Computed values

Calculations on trigonal Hf6CO2 (P-31m) with MACE-MPA-0 (machine-learned potential) yield a cell volume per atom of 15.7 Å^3/atom.

Calculations on rhombohedral BaZnCuSi (R3m) with PET-MAD-S 1.6 (machine-learned potential) yield a cell volume per atom of 22.1 Å^3/atom.

With mBEEF, we obtain for orthorhombic WPt (Pmma) a cell volume per atom of 14.7 Å^3/atom.

With r²SCAN, we obtain for rhombohedral Sc3Bi2AgSe8 (R3m) a cell volume per atom of 27.6 Å^3/atom.

With r²SCAN, we obtain for BaSrZnGe (R3m) a cell volume per atom of 35.6 Å^3/atom.

Calculations on cubic Li3Au (Fm-3m) with WC yield a cell volume per atom of 15.4 Å^3/atom. Experimentally, it has a volume of 15.64 Å³/atom (diffraction).

Calculations on Rb4Pd2AsP3 (Pm) with rev-vdW-DF2 yield a cell volume per atom of 29.1 Å^3/atom.

With r²SCAN-L, we obtain for Zr2NbAg (P4/mmm) a cell volume per atom of 20.5 Å^3/atom.

With HSE06, we obtain for rhombohedral Pb3CdS2Se2 (R3m) (-1.5% uniaxial strain along [11-20]) a cell volume per atom of 26.1 Å^3/atom.

Calculations on MgLaAg2 (R-3m) with mBEEF yield a cell volume per atom of 24.0 Å^3/atom.

Calculations on monoclinic Ta2Nb7 (C2/m) (+1% biaxial strain in the (100) plane) with PBEsol yield a cell volume per atom of 17.6 Å^3/atom.

Calculations on hexagonal K2HfH6 (P-62m) (+1% biaxial strain in the (0001) plane) with rSCAN yield a cell volume per atom of 12.6 Å^3/atom.

Calculations on rhombohedral MgGeN2 (R-3m) with PET-MAD-S 1.6 (machine-learned potential) yield a cell volume per atom of 13.8 Å^3/atom.

Calculations on orthorhombic ThSF2 (Pmmn) with HSE06 yield a cell volume per atom of 16.2 Å^3/atom.

Calculations on trigonal As3P (P-3m1) with rVV10 yield a cell volume per atom of 24.8 Å^3/atom.

Calculations on tetragonal HgZnSe2 (P-4m2) (at 6 GPa) with PET-MAD-S 1.6+D3(BJ) (machine-learned potential) yield a cell volume per atom of 23.4 Å^3/atom.

With HSE06, we obtain for cubic CaPb3F8 (Pm-3m) a cell volume per atom of 16.6 Å^3/atom.

With r²SCAN, we obtain for Pd3Al (P63/mmc) a cell volume per atom of 14.5 Å^3/atom.

Calculations on tetragonal Fe2CoPtNi2 (P4mm) (-2.4% biaxial strain in the (110) plane) with HISS (remark: doubtful: it relaxed to a cell whose proportions differ from the given one's by over 8%) yield a cell volume per atom of 12.8 Å^3/atom.

With PBEsol, we obtain for monoclinic Cd7S2Se2Te3 (C2/m) a cell volume per atom of 23.6 Å^3/atom.

Calculations on tetragonal Rb2Ca2SbBi (P4mm) (-3% uniaxial strain along [100]) with r²SCAN+D4 yield a cell volume per atom of 40.9 Å^3/atom.

Calculations on orthorhombic Y3Sc2AlN6 (Cmmm) with r²SCAN yield a cell volume per atom of 12.9 Å^3/atom.

Calculations on Cs3AgTe (P63/m) (-1% uniaxial strain along [0001]) with LDA yield a cell volume per atom of 43.3 Å^3/atom.

Calculations on tetragonal NbWV2Ge2 (P4mm) with LDA yield a cell volume per atom of 14.3 Å^3/atom.

With r²SCAN, we obtain for monoclinic Sc2ZrPdPt2 (C2/c) (-1% biaxial strain in the (001) plane) a cell volume per atom of 18.5 Å^3/atom.

Calculations on MgAg2SnS4 (P-42m) (-3% biaxial strain in the (001) plane) with SOGGA yield a cell volume per atom of 22.5 Å^3/atom.

With HSE06, we obtain for Cs2SrPb2Se4 (C2/m) (-1% biaxial strain in the (001) plane) a cell volume per atom of 37.0 Å^3/atom.

Calculations on hexagonal Sc2GeTe (P63/mmc) with r²SCAN+SOC yield a cell volume per atom of 23.4 Å^3/atom.

Calculations on trigonal YAu2As2 (P-3m1) with HISS+SOC yield a cell volume per atom of 21.1 Å^3/atom.

With SOGGA, we obtain for K2NiF4-type Ca2SiO4 (I4/mmm) (+1% biaxial strain in the (100) plane) a cell volume per atom of 10.7 Å^3/atom. In experiments on unstrained Ca2SiO4 (P21/c), the volume is 12.38 Å³/atom (diffraction).

With LDA, we obtain for CuPt-ordered GaAlAs2 (R3m) (at 1 GPa) a cell volume per atom of 21.9 Å^3/atom.

Calculations on orthorhombic K2AuBi (Cmcm) with r²SCAN+D3(BJ) yield a cell volume per atom of 34.2 Å^3/atom.